Calculated properties

| crystal | symmetry | case | functional | remark | workfunction [eV] | observed |
|---|---|---|---|---|---|---|
| orthorhombic TiMn$_{2}$Sn | #40 | (1 0 0) surface, t$_{film}$ = 4.4 Å | PW91 | doubtful | 4.1 | - |
| orthorhombic ordered PtGe$_{0.5}$Si$_{0.5}$ | #51 | (1 0 0) surface, t$_{film}$ = 9.9 Å | DFT-PBEsol | - | 4.9 | - |
| trigonal Nb$_{2}$CN | #156 | (11$\bar{2}$0) surface, t$_{film}$ = 9.8 Å | DFT-PBEsol | - | 3.9 | - |
| orthorhombic W$_{3}$Re | #71 | (0 1 0) surface, t$_{film}$ = 6.6 Å | DFT-r2SCAN | - | 4.9 | - |
| NaCl-type InTe | - | (1 1 0) surface, t$_{film}$ = 20.0 Å | RPBE | - | 4.2 | - |
| tetragonal YInN$_{2}$ | #123 | (1 1 0) surface, t$_{film}$ = 9.5 Å | DFT-PBE | - | 3.6 | - |
| cubic OsRhAl$_{2}$ | #225 | (1 1 0) surface, t$_{film}$ = 4.2 Å | DFT-PBEsol | - | 4.9 | - |
| tetragonal LiFeP | #129 | (1 0 0) surface, t$_{film}$ = 9.1 Å | DFT-PBE | doubtful | 4.2 | - |
| FeS | - | nanosheet | DFT (LDA) | - | 5.1 | - |
| L12 AlFe$_{3}$ | - | (1 1 1) surface, t$_{film}$ = 6.2 Å | DFT (LDA) | - | 4.9 | - |
| trigonal AgNiSn$_{2}$ | #164 | (10$\bar{1}$0) surface, t$_{film}$ = 3.6 Å | DFT-PBE | - | 4.3 | - |
| monoclinic ZrSnTe$_{4}$ | #10 | nanosheet, 2 ML | optB88-vdW | - | 5.3 | - |
| WSeTe | - | indium incorporated on the tungsten sublattice in a sheet, sublattice concentration 1/12 | DFT-PBEsol | doubtful | 4.9 | - |
| TaGa2Al | I-4m2 | (100) surface, 5.7 Å film | DFT-PBE | - | 4.3 | - |
| monoclinic Cu$_{3}$Al | #11 | (0 1 0) surface, t$_{film}$ = 5.4 Å | DFT-PBEsol | - | 4.3 | - |
| orthorhombic IrGe | #62 | (0 0 1) surface, t$_{film}$ = 9.4 Å | rev-vdW-DF2 | - | 4.7 | - |
| ferrite (Fe) | - | (1 1 0) surface, t$_{film}$ = 16.0 Å | DFT-PBE | - | 4.8 | work function 5 eV (single crystal, (110) face) |
| trigonal AuCuSn$_{2}$ | #164 | (11$\bar{2}$0) surface, t$_{film}$ = 6.3 Å | DFT-PBE | - | 4.4 | - |
| tetragonal LiFeAs | #129 | (1 0 0) surface, t$_{film}$ = 9.3 Å | DFT-PBEsol | doubtful | 4.2 | - |
| tetragonal HfSiSe | #129 | (1 0 0) surface, t$_{film}$ = 9.0 Å | HSEsol | doubtful | 4.7 | - |
| monoclinic NbWS$_{4}$ | #8 | nanosheet, 2 ML | optB88-vdW | - | 6.1 | - |
| orthorhombic Cu$_{2}$GeSe$_{3}$ | - | (0 1 0) surface, t$_{film}$ = 11.9 Å | r2SCAN+rVV10 | - | 4.9 | - |
| MoReS4 | Cm | sheet, 1 layer | DFT (LDA) | - | 4.8 | - |
| Al2Cu | C2/m | (100) surface, 11.9 Å film | DFT (LDA) | - | 4.3 | - |
| Bi$_{2}$InSbTe$_{6}$ | - | lead incorporated on the bismuth sublattice (site 2 of 2) in a sheet, sublattice concentration 1/4 | HSE03 | doubtful | 5.6 | - |
| tetragonal AgCu | #129 | (0 0 1) surface, t$_{film}$ = 21.5 Å | DFT (LDA) | - | 4.8 | - |
| monoclinic AlVSe$_{2}$S$_{2}$ | #6 | nanosheet, 1-layer-thick film | PBE+D3(BJ) | doubtful | 5.6 | - |
| trigonal CoNi$_{2}$Si$_{6}$ | #164 | (11$\bar{2}$0) surface, t$_{film}$ = 3.8 Å | DFT (LDA) | - | 4.8 | - |
| orthorhombic TiVO$_{4}$ | #65 | (0 1 0) surface, t$_{film}$ = 13.2 Å | DFT-r2SCAN | - | 5.9 | - |
| hexagonal MoPb$_{2}$ | #180 | (0001) surface, t$_{film}$ = 7.6 Å | DFT-PBE | - | 4.2 | - |
| tetragonal SrAl$_{4}$ | #139 | (1 0 0) surface, t$_{film}$ = 4.5 Å | RPBE | - | 3.6 | SrAl4 (body-centred tetragonal, I4/mmm): work function 3.05 eV (film, (001) face, UPS secondary electron cutoff) |
| rock-salt HfC | #225 | (0 0 1) surface, t$_{film}$ = 20.7 Å | DFT-PBEsol | - | 4.1 | HfC (Fm-3m): work function 3.3 eV (approximate value) |